B2 FeCo in Pm-3m by PET-OMat-S (machine-learned potential) -> bulk modulus K 179 GPa; vs lab value: bulk modulus 188 GPa (300 K)
hexagonal NbW2C3 in #194 by r²SCAN -> calculated band gap 0.00 eV
ZrNiSi2 in Pmn21 by LDA -> mean density of states in a window of roughly ±0.2 eV centred on E_F 0.275 states/eV per atom
Mn5Si3-type Ti5Si3 by GGA-PBEsol -> mass per unit volume 4.465 g cm⁻³, mean nearest-neighbor separation 2.544 Å, cell parameter a 7.404 Å, lattice parameter c 5.070 Å, first-shell ⟨d⟩ at the Ti site 2.873 Å; vs lab value: density 4.32 g/cm³ (pycnometry), a = 7.47 Å (hP16)
orthorhombic Sc2InB2N5 in #71, P = 6 GPa by GGA-PBE -> mean density of states in a window of roughly ±0.2 eV centred on E_F 0.114 states/eV per atom
tetragonal SrPbF4 in #123, fixed SrCaF4 cell by GGA-PBEsol -> mean nearest-neighbor separation 2.410 Å, average distance from the Pb site to its 8 nearest neighbors 2.447 Å
Na3BaLuSe4 in P-43m by HSE06@PBE -> calculated smallest direct gap 3.433 eV
InAlSb2 in R-3m by LDA -> enthalpy of formation -0.02 eV atom⁻¹
monoclinic In3AlP2As2 in #8, +3% (100) biaxial strain by LDA -> strain-induced change in total energy 18.96 meV/atom, mean in-plane stress (negative in compression) 3.909 GPa
monoclinic Ti3Cr2N5 in #12, +0.8% (010) biaxial strain by GGA-PBEsol -> mean density of states in a window of roughly ±0.2 eV centred on E_F 0.404 states/eV per atom, spin polarization near the Fermi level -9.25 %, highest spin magnetic moment among all atomic sites 1.869 μB, strain-induced change in total energy 2.141 meV/atom, mean in-plane stress (negative in compression) 4.974 GPa
monoclinic SnSiGeAs4 in #3 by GGA-PBE -> distance from germanium to the closest atom in its first coordination shell 2.502 Å, distance from germanium to the furthest atom in its first coordination sphere 2.527 Å
tetragonal Ba2Mn3As2O2 in #119, -3% strain along [110], no Poisson relaxation by MACE-MPA-0 (machine-learned potential) -> strain-induced change in total energy 8.109 meV/atom, uniaxial tensile stress (negative in compression) -4.011 GPa